DFT results

According to r2SCAN, with independent particles, trigonal Rh<sub>12</sub>Ag<sub>3</sub>In<sub>14</sub> (space group P-3m1, No. 164) has an imaginary part of the film's refractive index at 193 nm of 1.95, a film refractive index at 193 nm of 2.08 and a thickness giving an optical density (OD) of 3 at a wavelength of 193 nm of 54 nm.
According to DFT-r2SCAN, hexagonal Li<sub>3</sub>Cu<sub>3</sub>Ag (space group P-6m2, No. 187) has a net magnetic moment μ of 0.00 Bohr magnetons per atom.
At the r2SCAN, from the Fermi surface level, AgZn3 (space group P-6m2) shows a mean free-carrier plasma frequency ω<sub>pl</sub> of 7.97 eV.
According to DFT-PBEsol, the (310) facet of tetragonal Ac<sub>2</sub>InGe<sub>2</sub> (space group P4/mbm, No. 127) has an E<sub>surf</sub> of 0.89 J/m^2.
In the lab, CsSrI3 (Cmcm) shows a density of 4.25 g/cm³ (single crystal, Eu-doped). At the DFT-r2SCAN level, CsSrI3 (space group Cmcm) shows a mass per unit volume of 4.11 g/cm³, a formation energy with respect to competing phases of -11 meV/atom and a cohesive energy of 3.17 eV/atom.
At the DFT-r2SCAN level, Ba2LaNbO6 (space group P21/c) shows a mass per unit volume of 6.18 g/cm³, a formation energy with respect to competing phases of -16 meV/atom and a cohesive energy of 6.44 eV/atom.
At the r2SCAN+U level, Ni5Ti3O12 (space group R-3) shows a shear elastic modulus of 95 GPa and an elastic modulus of 246 GPa.
At the r2SCAN+rVV10 level, cubic CsAu (space group Fm-3m, No. 225) shows a net magnetic moment μ of 0.00 Bohr magnetons per atom.
At the DFT-r2SCAN level, hexagonal HoTaB<sub>4</sub> (space group P6/mmm, No. 191) shows an enthalpy of formation of -0.83 eV/atom.
At the DFT-r2SCAN level, trigonal Na<sub>2</sub>LiCa<sub>3</sub>Mg<sub>3</sub>Sb<sub>2</sub>AsTe<sub>3</sub> (space group P31m, No. 157) shows an enthalpy of formation of -1.15 eV/atom.
According to DFT-r2SCAN, trigonal PdCu<sub>5</sub>Zn<sub>6</sub> (space group P-3m1, No. 164) has a mass per unit volume of 8.87 g/cm³, a formation energy with respect to competing phases of 8 meV/atom, a cohesive energy of 2.87 eV/atom and an electronic DOS g(E<sub>F</sub>) of 0.28 per eV per atom.
At the DFT-r2SCAN level, orthorhombic K<sub>2</sub>SrBeI<sub>4</sub>Br<sub>2</sub> (space group Cmc2<sub>1</sub>, No. 36) shows a bulk modulus of 11 GPa.
At the DFT-r2SCAN level, orthorhombic CaBeBCN (space group Fmmm, No. 69) shows a net magnetic moment μ of 0.00 Bohr magnetons per atom.
According to r2SCAN+rVV10, the (221) surface of ZnIn3N4 (space group P-43m) has an E<sub>surf</sub> of 1.64 J/m^2.
At the r2SCAN+rVV10 level, trigonal Sc<sub>3</sub>Sb<sub>2</sub>S (space group P-3m1, No. 164) shows a shear elastic modulus of 50 GPa and an elastic modulus of 124 GPa.
At the DFT-r2SCAN level, Mn5Ni (space group Amm2) shows a V/N of 13.4 A^3/atom.
At the r2SCAN's bands fitted to HSE06's (with spin-orbit coupling) level, monoclinic CuTeSeI (space group P2<sub>1</sub>/c, No. 14) (temperature: 600, bands: hse06, carriers: holes, doping: 19) shows a HSE06 band gap of the underlying bands, including spin–orbit coupling of 1.69 eV.
According to DFT-r2SCAN, orthorhombic ZnInVO<sub>4</sub>F<sub>2</sub> (space group Pna2<sub>1</sub>, No. 33) has a bulk modulus of 83 GPa.
As measured, B2O3 (P3121) has a volume of 9.05 Å³/atom (diffraction). According to DFT-HSE06, orthorhombic B<sub>2</sub>O<sub>3</sub> (space group Fdd2, No. 43) has a V/N of 13.2 A^3/atom.
According to r2SCAN+rVV10, monoclinic AgSbTe (space group C2/m, No. 12) has a shear elastic modulus of 16 GPa and an elastic modulus of 41 GPa.
At the DFT-r2SCAN level, the (211) facet of tetragonal Co<sub>2</sub>B (space group I4/mcm, No. 140) shows a work function Φ of 4.95 eV.
At the DFT-r2SCAN level, tetragonal NaLi<sub>7</sub>Cu<sub>4</sub>Pb<sub>2</sub>Sn<sub>2</sub> (space group P-42m, No. 111) shows a polarization-dependent reflectance difference (633 nm) of 5 points and a CIELAB a* − b* of 74.
At the DFT-r2SCAN level, trigonal Zr<sub>4</sub>CN<sub>3</sub> (space group P3m1, No. 156) shows a bulk modulus of 249 GPa.
At the DFT-r2SCAN level, ZrFePo (space group F-43m) shows an enthalpy of formation of -0.08 eV/atom.
Measurements on GeS2 (phase not stated) find a formation enthalpy of -0.4332 eV/atom (298 K). According to r2SCAN+rVV10, GeS<sub>2</sub>-II has an enthalpy of formation of -0.40 eV/atom.
According to DFT-PBEsol, the (210) facet of cubic DyPdAgZn (space group F-43m, No. 216) has a work function Φ of 3.77 eV.
At the DFT-r2SCAN level, monoclinic Al<sub>2</sub>Ge<sub>2</sub>O<sub>7</sub> (space group P2/m, No. 10) shows a formation energy with respect to competing phases of 17 meV/atom.
According to DFT-r2SCAN, hexagonal Sc<sub>3</sub>Pt<sub>8</sub>Ga<sub>19</sub> (space group P6<sub>3</sub>/mmc, No. 194) has a V/N of 16.8 A^3/atom.
At the DFT-HSE06 level, Bi2O2S (space group Pnnm) shows a theoretical minimum vertical gap between the valence and conduction bands of 2.04 eV.
At the DFT-r2SCAN level, BaPbHf2(BO3)4 (space group R-3c) shows a net magnetic moment μ of 0.00 Bohr magnetons per atom.
At the r2SCAN+rVV10 level, orthorhombic Ba<sub>4</sub>ZnGaN<sub>4</sub> (space group Cmmm, No. 65) shows a net magnetic moment μ of 0.00 Bohr magnetons per atom.
According to DFT-HSE06, Sr3NdF9 (space group P4mm) (remark: 4f levels left out) has a theoretical E<sub>g</sub> of 7.41 eV.